Formula & Space group & System & Functional & Remark & Result & lab value \\
\hline
WVS₂Se₂ & P-6m2 & - & r2SCAN & - & net moment 0.15 μB/atom & - \\
Al$_2$AgPtRu$_2$ & P4mm & at the lattice parameters of Ru$_2$PtCuAl$_2$ & PBE & - & net moment 0.25 μB/atom & - \\
rhombohedral Fe$_{2}$Ni$_{3}$ & R-3m & -0.75% isotropic strain within the (0001) plane & PBEsol & - & net moment 1.32 μB/atom & unstrained Fe0.4Ni0.6 (alloy, Fm-3m): saturation moment per atom 1.5 μB (magnetisation) \\
tetragonal AlInSb$_{2}$ & P-4m2 & under uniaxial strain of +1.5% in the [001] direction & HSE06@PBE & - & computed smallest direct gap 1.270 eV & - \\
tetragonal TaNb$_{2}$BiO$_{10}$ & P-4 & - & PET-OMat-S+D3(BJ) (machine-learned potential) & without LO-TO splitting & top optical phonon 925 cm-1 & - \\
MnTiO3 & R3c & at 4 GPa & r2SCAN & - & net moment 0.00 μB/atom & - \\
C15 CaPd$_{2}$ & Fd-3m & P = 6 GPa & PBE & - & computed band gap 0.00 eV & - \\
SiS2 & P42/nmc & on the lattice of GeS2 & PBE+D3(BJ) & - & static permittivity 8.1 & - \\